monoclinic K$_4$CuCl$_5$ in C2/m by r2SCAN meta-GGA → volume 30.9 Å³ per atom
orthorhombic TlAuS$_2$ in Pmmm by HSE06 hybrid DFT → volume 26.5 Å³ per atom
cubic WRe$_2$Ge in Fm$\bar{3}$m by r2SCAN meta-GGA → volume 14.8 Å³ per atom
monoclinic Sr$_2$AuReO$_6$ in P2$_1$/c by r2SCAN meta-GGA → volume 16.2 Å³ per atom
tetragonal NbNF in P4/mmm by r2SCAN meta-GGA → volume 12.1 Å³ per atom
MnO$_{4}$W in No. 12 by r2SCAN+U → volume 14.6 Å³ per atom [measured: MnO4W (P2/c): volume = 11.50 Å³/atom (diffraction)]
triclinic EuIn$_{16}$HfAs$_6$Se$_{36}$ in P1 by r2SCAN+rVV10 → volume 27.5 Å³ per atom
cubic Ti$_5$Ru$_8$Sn$_3$ in Pm$\bar{3}$m by r2SCAN+rVV10 → volume 15.0 Å³ per atom
monoclinic alumina (Al$_2$O$_3$) in P2$_1$/c by r2SCAN meta-GGA → volume 9.2 Å³ per atom [measured: Al2O3 (R-3c): volume = 8.49 Å³/atom (diffraction)]
WB4 in P63/mmc by r2SCAN meta-GGA → volume 8.3 Å³ per atom
hexagonal Sc$_6$Ta$_3$C$_6$S$_2$Br in P6$_3$/mmc, no spin by r2SCAN meta-GGA → volume 13.8 Å³ per atom
Ba7NiBi2 in Cmc21 by r2SCAN+rVV10 → volume 44.9 Å³ per atom
orthorhombic GaAl$_3$Ge$_4$As$_4$O$_{24}$ in Cmm2 by r2SCAN+rVV10 → volume 9.1 Å³ per atom
monoclinic Mg$_4$Ti$_7$N$_{12}$ in C2 by r2SCAN meta-GGA → volume 10.0 Å³ per atom
tetragonal La$_2$AlO$_4$ in I4/mmm by r2SCAN meta-GGA → volume 12.8 Å³ per atom
trigonal BaSr$_8$In$_{12}$Se$_{15}$ in P31m by r2SCAN+rVV10 → volume 29.6 Å³ per atom
tetragonal Ir$_2$GaGe$_2$ in P$\bar{4}$c2 by r2SCAN meta-GGA → volume 15.8 Å³ per atom
Pd6PtAu2Hg9 in Cmmm by r2SCAN meta-GGA → volume 17.9 Å³ per atom
triclinic Li$_2$Cu$_2$Mg$_2$PH$_4$Cl$_9$ in P1 by r2SCAN meta-GGA → volume 18.7 Å³ per atom
orthorhombic Ti$_4$Si$_2$Te in Cmce by r2SCAN meta-GGA → volume 16.7 Å³ per atom
tetragonal ZrNi$_2$Si$_2$ in I4/mmm by r2SCAN meta-GGA → volume 13.6 Å³ per atom [measured: volume = 13.61 Å³/atom (diffraction)]
cubic K$_2$Sn$_2$O$_3$ by r2SCAN+rVV10 → volume 20.2 Å³ per atom [measured: K2Sn2O3 (R-3m): volume = 21.28 Å³/atom (diffraction)]
orthorhombic CsBa$_2$Pu$_2$O$_6$F in Cmcm by r2SCAN+rVV10 → volume 18.4 Å³ per atom
monoclinic Sr$_2$ScRhO$_6$ in P2$_1$/c by r2SCAN meta-GGA → volume 12.6 Å³ per atom